| compound | space group | measured | functional | calculated band gap [eV] |
|---|---|---|---|---|
| AgAlTe2 | Pmc21 | AgAlTe2 (I-42d): band gap = 2.27 eV (300 K, room-temperature measurement quoted from Tell et al.) | HSE06 | 1.6 |